First-principles data

Calculations on a Sn1 V1(001) slab (#139) (7.4 Å slab) with PBEsol+DMFT yield a highest long-lived on-site d-electron moment in the paramagnetic (PM) phase of 0.286 Bohr magnetons, a largest equal-time local magnetic moment of any d shell of 1.934 Bohr magnetons and a quasiparticle mass renormalization of 1.275.
With PBEsol, we obtain for an Al2 Co1 Ni2(001) slab (#139) (7.2 Å slab) an electronic density of states near the Fermi level (within about 0.2 eV) of 0.675 states/eV per atom.
Calculations on an Al1 Ca1 Pt1 Sr1(11-20) slab (#160) (8.6 Å slab) with TM (remark: doubtful: it includes the strain energy of another functional's geometry) yield a surface formation energy of 0.8 J m-2.
Calculations on Ag2 Bi1 Sb1 Se4 (#74) with PET-MAD-S 1.6 (machine-learned potential) yield a mean atomic volume of 24 Å³/atom.
Measurements on undoped ZnO (zinc blende, F-43m) find a band gap of 3.27 eV. With r2SCAN, we obtain for Mn substituting for Zn in ZnO (F-43m) (1 in 27) a calculated maximum gap around the Fermi energy of 0.573 eV and a calculated energy gap between occupied and unoccupied states of 0.202 eV.
Calculations on Mo3 Nb2 Ta1 (#38) with PET-OMAD-S (machine-learned potential) yield a lowest zone-centre optic mode frequency (negative when imaginary) of 121.7 1/cm.
With PBEsol, we obtain for a neutral Ca vacancy in Ca3Pd4Al4 (I-42m) (33-atom cell, from the pure elements) a formation energy of 2.7 eV.
With HSE12, we obtain for the (010) surface of Cu2ZnSiO4 (C2/m) (7.0 Å film) a calculated E<sub>g</sub> (direct) of 2.799 eV.
With MS1, we obtain for a Ga2 Ir1 Ru1 Sr1(100) slab (#119) (10.6 Å slab) a workfunction of 3.9 eV.
Calculations on a Ba2 F6 Mg1(100) slab (#139) (8.0 Å slab) with HSE12s+SOC yield a calculated E<sub>g</sub> (direct) of 8.118 eV.
In experiments on Ba2BiTaO6 (R-3), the band gap is 3.2 eV (film, 40 nm, optical absorption). With HSE06, we obtain for Ni substituting for Ta (Ni<sub>Ta</sub>) in rhombohedral double perovskite Ba<sub>2</sub>BiTaO<sub>6</sub> (site fraction 1/4) a calculated maximum gap around the Fermi energy of 1.227 eV and a calculated energy gap between occupied and unoccupied states of 0.000 eV.
With AM05, we obtain for a neutral vacancy on the Ni sublattice (V<sub>Ni</sub>) in Hf1 Mg1 Ni4 (#216) (24 atoms per supercell, pure elements as reference) (remark: doubtful: it includes the strain energy of another functional's geometry) a formation energy of 2.2 eV.